[PET-OMat-S (machine-learned potential)] tetragonal Ba₂SeTe in P4/mmm, no. 123, (110) face, film thickness 10.1 Å: surface energy = 0.24 J/m2
[r2SCAN+SOC] tetragonal MgPt₂ in I4₁/amd, no. 141, neutral V(Pt) center (next to 6 Mg and 6 Pt), 24-atom supercell, Mg-rich conditions (remark: doubtful: it includes the strain energy of another functional's geometry): defect formation energy = 1.10 eV
[DFT (PBEsol)] monoclinic Ta₂WGe₃Si₃ in C2, no. 5, Mn(Ta) center, substituted fraction x = 1/6: density of states within about 0.4 eV of the Fermi level = 0.332 states/eV per atom
[DFT (PBEsol)] Heusler ZrNi2Ga in Fm-3m, (110) surface, 6.4 Å film: work function = 3.90 eV
[r2SCAN meta-GGA] tetragonal Ti₁₀PtSb₅ in I422, no. 97: density of states within about 0.4 eV of the Fermi level = 0.826 states/eV per atom
[rigid-ion Morse (force field)] monoclinic MnGeO₃ in C2/c, no. 15, (001) face, film thickness 10.3 Å (remark: not the ground state): surface energy = 1.38 J/m2
[r2SCAN meta-GGA] TaNiGa in P31m, Ge substituting for Ga, 1 in 9: lattice constant a = 6.305 Å, lattice constant c = 3.676 Å, mean distance from the doped site to its 4 nearest neighbours = 2.392 Å, change in volume per atom = 0.033 %
[HSEsol] orthorhombic Ir₃CoSi₂ in Pmc2₁, no. 26, (110) face, film thickness 6.9 Å: net moment = 0.33 μB/atom
[DFT (PBEsol)] CoAuCu4Sn6 in P-3m1, (10-10) surface, 7.1 Å film: mean distance to the nearest neighbour = 2.558 Å, distance between the film's outermost nuclei = 6.029 Å, shortest distance between two atoms = 2.489 Å
[r2SCAN meta-GGA] LaBiAl2O6 in R32, Sn substituting for Bi, 1 in 4: substitution energy = 0.89 eV
[DFT (PBEsol)] tetragonal Ir₄Rh in I4/m, no. 87: volume = 13.9 Å³/atom
[DFT (PBEsol)] tetragonal Zn₃SSe₂ in I4̄m2, no. 119: energy of formation = -0.72 eV/atom
[DFT-LDA] Li2InSbSe4 in I-4m2: density of states within about 0.4 eV of the Fermi level = 0.164 states/eV per atom
[r2SCAN meta-GGA] hexagonal ScOsGe in P6̄2m, no. 189, neutral Os(Ge) center (next to 6 Os and 3 Sc), 27-site supercell: density of states within about 0.4 eV of the Fermi level = 0.411 states/eV per atom
[r2SCAN meta-GGA] cubic perovskite BaNbO₃, Yb(Ba) center, substituted fraction x = 1/8: substitution energy = 1.04 eV
[DFT (PBEsol)] Au6Cu3Ga2 in P-1, (100) surface, 9.1 Å film: surface energy = 1.16 J/m2
[r2SCAN+rVV10] RuPtNiAl3 in P4mm, (110) surface, 4.3 Å film: density of states within about 0.2 eV of the Fermi level = 0.660 states/eV per atom
[DFT (PBEsol)] rhombohedral HfZrIrW₃ in R3m, no. 160: energy of formation = -0.29 eV/atom
[HISS] orthorhombic TaW₂B₄ in Immm, no. 71, neutral V(B) center (9-fold site), 35-site supercell: density of states within about 0.4 eV of the Fermi level = 0.228 states/eV per atom
[r2SCAN meta-GGA] MgScHf, (100)-oriented slab, ca. 8 Å thick, outermost magnesium exchanged for indium: density of states within about 0.2 eV of the Fermi level = 1.063 states/eV per atom
[DFT-LDA] cubic PtSbAs in P2₁3, no. 198: volume = 19.6 Å³/atom
[DFT (PBEsol)] trigonal Cu₂Al₃ in P3̄m1, no. 164, (112̄0) face, film thickness 4.1 Å (remark: doubtful): work function = 4.49 eV
[DFT (PBEsol)] hexagonal Y₃Ir₂AgIn₃ in P6̄2m, no. 189, (101̄0) face, film thickness 19.7 Å: work function = 3.41 eV
[r2SCAN+D3(BJ)] CuAu-ordered CuInS2 in P-4m2, Te substituting for In, 1 in 8: theoretical gap between filled and empty levels = 0.192 eV
[DFT (PBEsol)] wurtzite GaP in P63mc, Ca substituting for Ga, 1 in 18: theoretical widest gap near the Fermi level = 1.193 eV, theoretical gap between filled and empty levels = 0.000 eV; vs measured: GaP (wurtzite, P63mc): band gap 2.13 eV (nanostructure, 4 K)
[r2SCAN+D3(BJ)] monoclinic Hf₂Ge₃SiN₈ in Cm, no. 8, Sb(Ge) center (3-fold site), substituted fraction x = 1/6: theoretical widest gap near the Fermi level = 0.578 eV, theoretical gap between filled and empty levels = 0.000 eV
[DFT-LDA] orthorhombic KCO₂H in Cmcm, no. 63, (100) face, film thickness 5.8 Å: electron affinity = 2.73 eV
[PET-OMat-S (machine-learned potential)] monoclinic Sc₃In₃Ga₂N₈ in C2/m, no. 12, P(N) center (site 5 of 5), substituted fraction x = 1/24: substitution energy = 2.02 eV
[r2SCAN+rVV10] monoclinic Cs₂CuAgCrTe₄ in Cm, no. 8: density of states within about 0.4 eV of the Fermi level = 0.375 states/eV per atom, spin polarisation near the Fermi level = 13.02 %, largest spin moment on one atom = 3.334 μB, energy of mixing from Cs2Cu2CrTe4 and Cs2Ag2CrTe4 in the C2/m structure = 12.64 meV/atom
[DFT-LDA] rhombohedral Rb₂CdSnCl₆ in R3̄, no. 148, (101̄0) face, film thickness 4.4 Å: ionization energy = 6.58 eV
[vdW-DF-C09] WMo₂Se₃Te₃, neutral Te(Se) center (next to 3 Mo) in a sheet, 27-site supercell (remark: doubtful): electron affinity = 3.68 eV
[r2SCAN meta-GGA] monoclinic CsSbF₄ in C2, no. 5, Br(F) center (1-fold site), substituted fraction x = 1/16: substitution energy = 2.45 eV